Compound	Space group	Case	Method	Volume [Å³/atom]	measured
CaMnRhAs2	F222, no. 22	-	r2SCAN+rVV10	17.2	-
Mg2ZnN2	I4/mmm	-2% uniaxial strain along [100]	TM	11.6	-
Sn4HgSeTe4	R3m, no. 160	-	hybrid DFT (HSE06)	31.0	-
Hf2PtSe4Te2	P3m1, no. 156	-	rev-vdW-DF2	26.0	-
MgIn2GeN4	I-42m, no. 121	-1% biaxial strain in the (100) plane	MS1	13.6	-
antifluorite disodium sulfide	Fm-3m, no. 225	-	vdW-DF-C09	23.3	volume = 23.39 Å³/atom (diffraction)
CaAl2GaSi	I4mm, no. 107	-	DFT (PBEsol)	19.0	-
beta-NiMn	-	-1.6% uniaxial strain along [110]	DFT (LDA)	11.4	unstrained NiMn (Pm-3m): volume = 13.23 Å³/atom (diffraction)
BaAg2Se2	P-3m1, no. 164	-	vdW-DF2	30.0	-
AsCl2Br	P1, no. 1	at 2 GPa	DFT (LDA)	23.9	-
Mg3Hg2ZnSe6	P3m1	-	vdW-DF2	29.4	-
Mg2TiO4	C2/m	-	DFT (r2SCAN)	11.6	-
LaZnAs	P63/mmc, no. 194	-	DFT (LDA)	21.2	-
orthorhombic perovskite yttrium indate	-	-	PET-OMat-S+D3(BJ) (machine-learned potential)	13.1	YInO3 (P63cm): volume = 13.86 Å³/atom (diffraction)
ordered In0.6Ga0.4As0.8Sb0.2	R3m, no. 160	at 3 GPa	DFT (PBEsol)	25.9	-
CuCrO2	Cmcm	+1.5% uniaxial strain along [100]	DFT (r2SCAN)	10.9	unstrained CuCrO2 (R-3m): volume = 10.91 Å³/atom (diffraction)